| formula | symmetry | system | theory | remark | result | lab value |
|---|---|---|---|---|---|---|
| Rb5LiSbAs | R3m | constrained to the K5LiSbAs lattice | r2SCAN | - | hole effective mass (harmonic mean over directions) 1.239 m_e | - |
| CaYLi2Sn2 | P-3m1 | - | vdW-DF2 | - | computed band gap 0.00 eV | - |
| Nb3Si5C8 | P3m1 | at a pressure of 4 GPa | HSE06 | - | density of states within about 0.4 eV of the Fermi energy 0.250 states/eV per atom | - |
| MgHg2Pb2Te5 | Imm2 | - | SevenNet-0+D3(BJ) (machine-learned potential) | - | volume per atom 38.9 Å3/atom | - |
| TiZn2Al5 | C2/m | - | HSE06 | - | computed band gap 0.00 eV | - |
| Pb3S2Te | Immm | - | r2SCAN | - | computed band gap 0.55 eV | - |
| SrCrO2 | P4/mmm | on the lattice of SrCuO2 | PBEsol | - | density of states within about 0.2 eV of the Fermi energy 0.749 states/eV per atom; avg. Fermi velocity v_F 2.155 10⁵ m/s; DOS spin polarization near E_F 74.78 %; Hill shear modulus 71.56 GPa; Young's modulus (Voigt–Reuss–Hill average) 180.2 GPa; second-order elastic constant C11 248.8 GPa | - |
| Li2SrCrO4 | I-42m | - | SevenNet-l3i5 (machine-learned potential) | - | incompressibility 75 GPa | - |
| RuAg2Cu3 | P3m1 | - | r2SCAN | - | density of states within about 0.2 eV of the Fermi energy 0.464 states/eV per atom; DOS spin polarization near E_F -4.29 % | - |
| Ta7Co6 | R-3m | - | rSCAN | - | density of states within about 0.4 eV of the Fermi energy 0.979 states/eV per atom | - |
| La2Sc3Ga2N7 | I4mm | - | MS0 | - | density of states within about 0.4 eV of the Fermi energy 0.232 states/eV per atom | - |
| GaBN2 | P3m1 | +2% (0001) biaxial strain, out-of-plane dimension fixed | PBEsol | - | hole effective mass (harmonic mean over directions) 0.682 m_e; E(ε) − E(0) 11.16 meV/atom; mean biaxial stress (tension positive) 10.27 GPa | - |
| Ti4Co3IrSb4 | P-43m | - | r2SCAN | - | hole effective mass (harmonic mean over directions) 0.664 m_e; median photon energy of the optical transitions 3.099 eV | - |
| Cd2Hg4S3Se3 | Cm | (100) plane strained biaxially by -1.6% | N12 | - | volume per atom 27.0 Å3/atom | - |
| montroydite (mercury oxide) | - | - | optB88-vdW | - | CBM effective mass 1.15 m_e | - |
| CsCrAs2S7 | C2 | constrained to the CsCrP2S7 lattice | HISS | - | computed band gap 3.12 eV | - |
| Ti4RuAu | P4/mmm | - | r2SCAN | - | ΔH_f -0.48 eV atom⁻¹ | - |
| Ag2Cr2TiSe6 | P-31m | - | MACE-MPA-0 (machine-learned potential) | without LO-TO splitting | highest Γ-point phonon frequency 236 1/cm | - |
| titanium(II) oxide | F-43m | - | MACE-MPA-0 (machine-learned potential) | - | total-energy difference E − E_P-62m 38.12 meV/atom | - |
| MgZrRuRh | P-43m | - | PET-MAD-S 1.6 (machine-learned potential) | - | incompressibility 134 GPa | - |
| C3H12AlN | R3m | (11-20) plane strained biaxially by +2.4% | PET-OMat-S+D3(BJ) (machine-learned potential) | - | volume per atom 9.7 Å3/atom | - |
| Cu2CdSnSeTe3 | Cm | -3% strain applied along the [100] axis | HSE12s | - | computed smallest valence-to-conduction band gap at the same k-point 0.636 eV | - |
| CrCo2PdN | P4/mmm | - | HSE03 | - | computed band gap 0.00 eV | - |
| TiNbF6 | Fm-3m | - | SCAN | doubtful: a missing or small moment may come from starting with too little spin, or none | largest local spin magnetic moment μ_spin 1.145 μ_B | - |
| MoAu7 | P-6m2 | - | EAM (force field) | - | incompressibility 160 GPa | - |
| CoRhPt4 | Cmmm | - | TM | - | ΔH_f -0.06 eV atom⁻¹ | - |
| FeCo2PtN | P4/mmm | at 9 GPa | MACE-MPA-0 (machine-learned potential) | - | volume per atom 10.5 Å3/atom | - |
| C24H28N2O4 | C2/c | at 2 GPa | PET-OMAD-S+D3(BJ) (machine-learned potential) | - | volume per atom 7.7 Å3/atom | C24H28N2O4 (C2/c) at ambient pressure: volume = 9.47 Å³/atom (173 K, diffraction) |
| Sr2CaGa2P4 | P1 | +1% uniaxial strain along [100] | PBEsol | - | computed smallest valence-to-conduction band gap at the same k-point 1.093 eV | - |
| NbCr4Mo2 | R-3m | - | MACE-MPA-0 (machine-learned potential) | - | Hill shear modulus 85.33 GPa; Young's modulus (Voigt–Reuss–Hill average) 231.0 GPa; second-order elastic constant C11 365.8 GPa; second-order elastic constant C12 199.3 GPa; second-order elastic constant C13 221.5 GPa; second-order elastic constant C33 347.7 GPa | - |
| PtAgCu2 | P2/m | - | optB86b-vdW | - | volume per atom 14.1 Å3/atom | - |
| Pd8Sn2Bi | C2/m | - | r2SCAN | - | density of states within about 0.4 eV of the Fermi energy 0.425 states/eV per atom | - |